Ti2AlC MAX phase
functional: DFT-PBE
volume per atom: 14.0 Å³/atom

Zr5AgSb3 (P63/mcm, #193)
functional: PET-OMat-S (machine-learned potential)
volume per atom: 21.6 Å³/atom

AlCu (Pm-3m, #221)
functional: DFT-PBEsol
volume per atom: 12.9 Å³/atom
experimental value: AlCu (C2/m): volume 14.03 Å³/atom (diffraction)

LaIrGe3 (I4mm, #107), under biaxial strain of +1% in the (001) plane
functional: MACE-MPA-0 (machine-learned potential)
volume per atom: 20.5 Å³/atom

ordered Cs0.25K0.75 (Fm-3m, #225)
functional: DFT-r2SCAN
volume per atom: 86.0 Å³/atom

Ca2InVO6 (P21/c)
functional: CHGNet 0.3.0 (machine-learned potential)
volume per atom: 12.3 Å³/atom

IrNi3Si4 (Pmc21, #26)
functional: GFN1-xTB (tight binding)
remark: doubtful: it relaxed to a cell whose proportions differ from the given one's by over 8%
volume per atom: 14.3 Å³/atom

Cd4Zn4S7Se (P3m1)
functional: Stillinger-Weber (force field)
volume per atom: 22.6 Å³/atom

Sc2AlN3 (C2/m, #12)
functional: PET-MAD-S 1.6+D3(BJ) (machine-learned potential)
volume per atom: 10.2 Å³/atom

rock salt yttrium monosulfide (Fm-3m, #225)
functional: MACE-MPA-0 (machine-learned potential)
volume per atom: 21.3 Å³/atom
experimental value: volume 20.65 Å³/atom (diffraction)

Rb4CuAsBr3 (P-6m2, #187)
functional: RPBE
volume per atom: 46.3 Å³/atom

ordered LiTa0.5Nb0.5S3 (R3, #146)
functional: DFT-PBE
volume per atom: 19.5 Å³/atom

Hf2Ti2CN3 (Cm, #8), under biaxial strain of +1.6% in the (001) plane
functional: DFT-PBE
volume per atom: 11.1 Å³/atom

Re2Zn (I4/mmm)
functional: DFT-PBEsol
volume per atom: 14.1 Å³/atom

ordered Zr0.5Ti1.5VN3 (Pmm2, #25)
functional: DFT (LDA)
volume per atom: 9.3 Å³/atom

carbon (Fd-3m, #227), under biaxial strain of +1% in the (001) plane
functional: PBEsol+D3(BJ)
volume per atom: 5.7 Å³/atom
experimental value: unstrained C (Fd-3m): volume 5.67 Å³/atom (323 K, diffraction)